LDA predicts that Li₂ZnSi (space group F4̄3m, no. 216) has a theoretical minimum vertical band gap of 1.153 eV.
GGA-PBEsol gives Sr₃PbS₄ (space group Pmmm, no. 47) (at the lattice parameters of Sr₃PbSe₄) a frequency of the lowest Γ-point optical mode (negative values denote imaginary frequencies) of -68.12 cm⁻¹, a mean electronic dielectric constant ε∞ of 6.162 and an isotropically averaged refractive index n(λ → ∞) of 2.482.
rVV10 gives In₂CdF₄ (space group I4/mmm, no. 139) (+3.6% equibiaxial strain in (001)) a theoretical E_gap of 1.2 eV.
PBEsol on HSE06 bands + SOC predicts that orthorhombic SnS (space group Pnma, no. 62) has an electron mobility (directional average, 300 K) of 207.1 cm2/V·s, a mean electron mobility in the plane of strain at room temperature of 182.2 cm2/V·s, an out-of-plane electron mobility at room temperature under in-plane strain of 257.1 cm2/V·s, a μh (300 K, directional average) of 36.16 cm2/V·s, a μp (∥ strained plane, avg., 300 K) of 28.37 cm2/V·s and a μp normal to the strained plane at room temperature of 51.74 cm2/V·s. Experiment gives it an electron mobility of 8.3 cm²/(V s) (polycrystal, n-type, grain-boundary scattering present) and a hole mobility of 90 cm²/(V s) (295 K).
r²SCAN predicts that Ni₄Al₃Ge (space group Im3̄m, no. 229) has a near-Fermi-level density of states (DOS, window half-width ≈ 0.4 eV) of 0.357 states/eV per atom, a frequency of the highest optical mode at Γ in the computed cell of 357.5 cm⁻¹ and an energy relative to the composition-weighted average of NiAl and NiGe in their Pm3̄m forms of -24.30 meV/atom.
HSE06 gives Na3SeF (space group Pm-3m) an enthalpy of formation of -1.8 eV/atom.
HSE06+D3 gives Li2HfCl6 (space group R-3) (-1% uniaxial strain along [11-20]) a V/N of 23 A^3/atom.
HSE06 gives InTeS (space group Cmcm, no. 63) (P = 4.5 GPa) a theoretical E_gap of 0.0 eV.
HSE06 predicts that CaMn2P2 (space group I4/mmm) has a magnetization M of 0.7 μ_B/atom.
HSE06+D3 predicts that NiO₂ (space group P6₃mc, no. 186) (+1.5% equibiaxial strain in (0001)) has a V/N of 10 A^3/atom.
GGA-PBEsol gives MnLi₅ (space group Cmmm, no. 65) (remark: not the ground state) a magnetization M of 0.7 μ_B/atom.
GGA-PBEsol gives SnSbAsO₆ (space group P312, no. 149) an enthalpy of formation of -1.3 eV/atom.
LDA gives NbS₂ (space group R3̄m, no. 166) (P = 1 GPa) a frequency of the lowest Γ-point optical mode (negative values denote imaginary frequencies) of 237.3 cm⁻¹.
r2SCAN-L predicts that PdNiO₂ (space group R3̄m, no. 166) (-0.5% equibiaxial strain in (0001)) has a near-Fermi-level density of states (DOS, window half-width ≈ 0.2 eV) of 0.603 states/eV per atom, an average Fermi velocity of 3.002 10⁵ m/s, an E(ε) − E(0) of 0.650 meV/atom and an average in-plane stress (tensile positive) of -1.568 GPa.
HSE06 predicts that MnIrCo₄ (space group F4̄3m, no. 216) (remark: doubtful: the k-mesh, or the interpolation on it, may be too coarse) has a near-Fermi-level density of states (DOS, window half-width ≈ 0.2 eV) of 0.519 states/eV per atom and a spin polarization around the Fermi energy of -53.87 %.
GGA-PBEsol predicts that CaBiAsO6 (space group P312) (-0.5% biaxial strain in the (11-20) plane) (remark: without LO-TO splitting) has a highest phonon wavenumber at q = 0 (without LO–TO splitting) of 642 cm⁻¹.
HSE06 gives ordered Sn₀.₂₅Si₀.₂₅Ge₀.₅ (space group Pmm2, no. 25) a theoretical minimum vertical band gap of 0.524 eV.
optB86b-vdW gives ScTiO (space group P4/nmm, no. 129) a near-Fermi-level density of states (DOS, window half-width ≈ 0.2 eV) of 0.765 states/eV per atom.
HSE06 gives InScAl₂Sb₄ (space group I4̄, no. 82) a theoretical minimum vertical band gap of 1.663 eV and a mh* (harmonic average over directions) of 0.433 m_e.
PET-OMat-S (machine-learned potential) predicts that TiMoNiAl (space group F-43m) has a longitudinal sound velocity vl (polycrystalline) of 5.771 km/s, a transverse sound velocity vt of the polycrystalline aggregate of 2.767 km/s and a θD from elastic constants of 382.4 K.
HSE06 predicts that Ba2IrAgN (space group P4/mmm) has a V/N of 25 A^3/atom.
PET-OMAD-S (machine-learned potential) gives Y2W2S9 (space group P-1) a B0 of 45 GPa.
GGA-PBEsol gives Al₄CO₄ (space group Cmc2₁, no. 36) (+0.5% equibiaxial strain in (001)) a V/N of 13 A^3/atom. Experimentally, unstrained Al4CO4 (Cmc21) has a volume of 12.46 Å³/atom (diffraction).
HISS predicts that KRb₃H₄Po₄ (space group Imm2, no. 44) (remark: doubtful) has a theoretical minimum vertical band gap of 0.874 eV.
r²SCAN predicts that La₂Ru₂GeSi (space group P4mm, no. 99) has a V/N of 22 A^3/atom.
BLYP gives BaAg2VS4 (space group I222) a V/N of 26 A^3/atom.
HSE06 gives Mn₂Ge (space group I4/mmm, no. 139) a near-Fermi-level density of states (DOS, window half-width ≈ 0.4 eV) of 0.311 states/eV per atom, a spin polarization around the Fermi energy of -4.91 % and a largest local magnetic moment (spin contribution) of 4.432 μB.
MACE-MPA-0 (machine-learned potential) predicts that InAl3N2As2 (space group Cm) (remark: doubtful: it relaxed to a cell whose proportions differ from the given one's by over 8%) has a V/N of 17 A^3/atom.
Stillinger-Weber (force field) gives Hg₂Cd₂Se₃Te (space group Pm, no. 6) (+0.75% equibiaxial strain in (100)) a V/N of 30 A^3/atom.
r²SCAN predicts that Zr₂WIn (space group P4/mmm, no. 123) has a stiffness matrix element C13 of 100.1 GPa, a stiffness matrix element C33 of 151.3 GPa, a stiffness matrix element C44 of 56.57 GPa, a Hill-averaged Poisson ratio of 0.319, a longitudinal sound velocity vl (polycrystalline) of 4.529 km/s and a transverse sound velocity vt of the polycrystalline aggregate of 2.335 km/s.
SOGGA predicts that SrAlInSnO6 (space group R3) has a mean electronic dielectric constant ε∞ of 4.274, an isotropically averaged refractive index n(λ → ∞) of 2.067 and a ne − no of -0.013.
GGA-PBEsol predicts that Pb₂Zn₂Se₃Te (space group Pm, no. 6) has a mh* (harmonic average over directions) of 0.684 m_e, a G_VRH of 17.92 GPa, a VRH-averaged elastic modulus E of 47.29 GPa, a Hill-averaged Poisson ratio of 0.320 and a longitudinal sound velocity vl (polycrystalline) of 3.163 km/s.